First-principles data

r²SCAN gives Bi4 O9 [R3̄m, no. 166] a bulk modulus of 89 GPa.
r2SCAN+rVV10 gives Ag1 Cl6 Cu1 Re1 [R3, no. 146] a bulk modulus of 36 GPa.
r2SCAN+rVV10 gives B2 Ba1 S1 [P4/mmm, no. 123] a bulk modulus of 71 GPa.
r2SCAN+rVV10 predicts that In8 Pb1 Se20 Zn6 [I4̄, no. 82] has a bulk modulus of 39 GPa.
r²SCAN gives Cs1 N4 Ni20 [Cmmm, no. 65] a bulk modulus of 67 GPa.
r²SCAN predicts that orthorhombic Pr₂SiO₄Te has a bulk modulus of 114 GPa.
r²SCAN gives Ti2 W1 Zn1 [Fm3̄m, no. 225] a bulk modulus of 163 GPa.
r²SCAN gives Ir1 P3 Si5 [P1, no. 1] a bulk modulus of 131 GPa.
r²SCAN predicts that Co1 Pd5 Ti2 [Pmmm, no. 47] has a bulk modulus of 186 GPa.
r2SCAN+rVV10 predicts that Cs1 I5 Th2 [P1̄, no. 2] has a bulk modulus of 17 GPa.
r²SCAN gives Cu4 Pr3 Sn4 [Immm, no. 71] a bulk modulus of 82 GPa.
r²SCAN gives Ag2S [Cmcm] a bulk modulus of 36 GPa.
r²SCAN predicts that Ag1 Np1 O4 [P2₁/c, no. 14] has a bulk modulus of 70 GPa.
r2SCAN+U gives Hf2 O14 Ta1 V3 [R3̄, no. 148] a bulk modulus of 65 GPa.
r²SCAN predicts that BiTaO3 [Fd-3m] has a bulk modulus of 160 GPa.
r²SCAN gives Li2O [P-31m] a bulk modulus of 63 GPa. Experiment gives Li2O (Fm-3m) a bulk modulus of 82 GPa (300 K, from elastic constants by inelastic neutron scattering).
r2SCAN+rVV10 predicts that Si1 Te2 [I4̄2d, no. 122] has a bulk modulus of 20 GPa.
r²SCAN predicts that Au1 In1 Te2 [P4̄m2, no. 115] has a bulk modulus of 48 GPa.
r²SCAN gives Co2 Si2 Zr1 [P4/nmm, no. 129] a bulk modulus of 200 GPa.
r2SCAN+rVV10 gives Cd2 Se1 Te3 Zn2 [C2, no. 5] a bulk modulus of 50 GPa.
PBEsol predicts that Ca3 O6 Te1 [R3̄, no. 148] has a bulk modulus of 108 GPa.
r²SCAN gives Rb3TlCu2Nb2O2Te6 [P21] a bulk modulus of 14 GPa.
r²SCAN predicts that B2 C1 Mn2 Th1 [I4/mmm, no. 139] has a bulk modulus of 137 GPa.
r2SCAN+rVV10 gives Cd6 Ge1 Te8 [F4̄3m, no. 216] a bulk modulus of 32 GPa.
r²SCAN predicts that orthorhombic Mn2B [Fddd] has a bulk modulus of 221 GPa.
r²SCAN gives Cs1 O32 Rb1 Sb2 Te6 Zn8 [P1̄, no. 2] a bulk modulus of 109 GPa.
PBEsol predicts that CaNi4Al [Cmmm] has a bulk modulus of 134 GPa.
r²SCAN gives Al4 Ge3 O12 [P2/m, no. 10] a bulk modulus of 207 GPa.
r²SCAN predicts that B8 Hf5 Tl2 [R3̄m, no. 166] has a bulk modulus of 167 GPa.
r²SCAN predicts that Be1 Se2 Zn1 [Pna2₁, no. 33] has a bulk modulus of 72 GPa.
r²SCAN predicts that Ba1 P2 Zr1 [Pmmn, no. 59] has a bulk modulus of 53 GPa.
r2SCAN+D4 predicts that Ga1 Si1 Te1 [R3̄m, no. 166] has a bulk modulus of 32 GPa.